DFT results

Compound; Symmetry; Case; Theory; Result; experiment
ordered Nb0.5Ta0.5N; #25; -; LAK; V/N 11.2 A^3/atom; -
Pb2SiO4; #139; -; GW (G0W0@PBE); calculated Eg (direct) 2.761 eV; -
ordered Ge0.5Si0.5S2; #82; +3% uniaxial strain along [001], other dimensions held; PBE0@PBE; calculated Eg (direct) 4.304 eV; -
ordered SrBr1.5I0.5; #187; -; GW (G0W0@LDA); calculated energy band gap 5.29 eV; -
hcp Mg; P63/mmc; at 4 GPa; GGA-PBE; density of electronic states g(E) within roughly 0.2 eV on either side of the Fermi level 0.399 states/eV per atom; -
ordered Sn0.4Ge0.6Se0.6Te0.4; #160; +1.2% uniaxial strain along [010]; GGA-PBE; V/N 27.8 A^3/atom; -
PbGe2Si2; R3m; at 1 GPa; MACE-MPA-0 (machine-learned potential); V/N 24.9 A^3/atom; -
rock-salt LiCl; Fm-3m; +3% biaxial strain in the (110) plane; GGA-PBEsol; static εr 14.9; unstrained LiCl (Fm-3m): static permittivity = 11.95 (tabulated)
simple cubic Sb; -; -; PBE+D3(BJ); V/N 28.7 A^3/atom; volume = 31.55 Å³/atom (diffraction)
TiO2(B); C2/m; -1.5% uniaxial strain along [010]; GGA-PBEsol; "a-axis lattice constant 12.26 angstrom; b-axis lattice constant 3.678 angstrom; lattice constant c 6.563 angstrom; density ρ 3.753 g/cc; avg. NN distance rNN 1.846 angstrom; min. Ti–1NN distance 1.767 angstrom"; "TiO2 (C2/m): a = 12.179, b = 3.741, c = 6.525 Å (powder, diffraction, on the paper's own axes); unstrained TiO2 (TiO2(B), monoclinic, C2/m): density = 3.73 g/cm³"
ordered Mg0.5Zn0.5S0.5Se0.5; #156; -; CHGNet 0.3.0+D3(BJ) (machine-learned potential); minimum optical phonon frequency ω_min at the Γ point (imaginary modes negative) 54.42 cm^-1; -
ordered InGa0.5Al0.5O3; #8; -; HSE06@PBE; calculated energy band gap 3.03 eV; -
Mg3Cd5Te8; Amm2; Amm2 order with 54% unlike pairs; PW91; calculated Eg (direct) 1.119 eV; -
ordered Sn1.5Ge0.5SiN4; #44; +3.38% shear strain between [001] and [010]; HSE06@PBE; calculated energy band gap 1.99 eV; -
TiNb5N6; #65; -; PET-OMAD-S (machine-learned potential); V/N 10.3 A^3/atom; -
InSbSeTe2; -; sheet; GGA-PBE; formation energy -0.24 eV atom⁻¹; -